PBEsol gives Ag3CuS2 (space group I41/a) (+0.8% biaxial strain in the (001) plane) (remark: doubtful) an extinction coefficient at 589 nm of 1.335. LDA gives Hg2CdTe3 (space group P-3m1) a volume of 26.7 Å³ per atom. HSE06 predicts that alpha-cristobalite germanium dioxide (space group P4_12_12) has a volume of 15.6 Å³ per atom. As measured, GeO2 (P42/mnm) has a volume of 9.21 Å³/atom (diffraction). r2SCAN gives Hf3Cr2In3 (space group Immm) (remark: not the ground state) a longitudinal speed of sound in a polycrystal of 3.977 km/s, a transverse speed of sound in a polycrystal of 2.200 km/s and an elastic Debye temperature of 269.9 K. r2SCAN gives Sr2SbTaO6 (space group R-3) (P = 6 GPa) a volume of 13.8 Å³ per atom. LDA+U predicts that SrCrSi4O10 (space group P4/ncc) has a largest spin moment on one atom of 3.648 μB. RS-DDH predicts that Mg2PbCl6 (space group P-31m) (+3% biaxial strain in the (0001) plane, other dimensions held) has a calculated band gap of 6.18 eV. optB88-vdW gives ZrTaSnTe6 (space group Cm) a density of states within about 0.2 eV of the Fermi level of 0.384 states/eV per atom. PET-OMat-S (machine-learned potential) gives La6YSe8 (space group Fm-3m) a lowest optical phonon at the zone centre (negative if imaginary) of 63.65 cm⁻¹. BEEF-vdW gives r-BN (space group R3m) (at 4.5 GPa) (remark: doubtful) a hole mass (harmonic mean over directions) of 0.948 m_e. PET-OMat-S (machine-learned potential) predicts that Fe4CoPdNi2 (space group I4/mmm) has a volume of 11.9 Å³ per atom. PBEsol predicts that PdAg6 (space group R-3m) has a formation energy of 0.01 eV per atom. r2SCAN predicts that NbRu3 (space group I4/mmm) (-2.4% uniaxial strain along [001]) has a mean transverse strain of 0.900 %. MACE-MPA-0 (machine-learned potential) gives Cd3Ag2Zn (space group Cmmm) a lowest optical phonon at the zone centre (negative if imaginary) of 43.24 cm⁻¹. PET-OMat-S (machine-learned potential) predicts that CsCl-type neptunium arsenide (space group Pm-3m) has a shear modulus (Hill average) of 13.46 GPa, a Young's modulus (Hill average) of 38.41 GPa, a Poisson's ratio (Hill average) of 0.427, a longitudinal speed of sound in a polycrystal of 2.952 km/s, a transverse speed of sound in a polycrystal of 1.056 km/s and an elastic Debye temperature of 128.6 K. rev-vdW-DF2 predicts that CN2OTe2 (space group P2_12_12_1) has an onset of strong absorption (10 per μm) of 1.178 eV, a reflectance at 589 nm of 11.39 %, a refractive index at 589 nm of 1.665, an extinction coefficient at 589 nm of 0.643, a refractive index at 193 nm of 1.905 and an extinction coefficient at 193 nm of 1.363.